compound, space group, functional, volume [Å³ per atom], observed
cobalt titanium nitride Co₅Ti₇N₆, P4/mmm, r2SCAN meta-GGA, 10.4, -
BiFeO3, P213, r2SCAN+U, 13.3, "BiFeO3 (R3c): volume = 12.46 Å³/atom (298 K, diffraction)"
tin tantalum oxide SnTaO₄, Pnna, r2SCAN+rVV10, 12.7, -
ruthenium hafnium germanide Ru₂HfGe, Fm-3m, r2SCAN meta-GGA, 15.0, -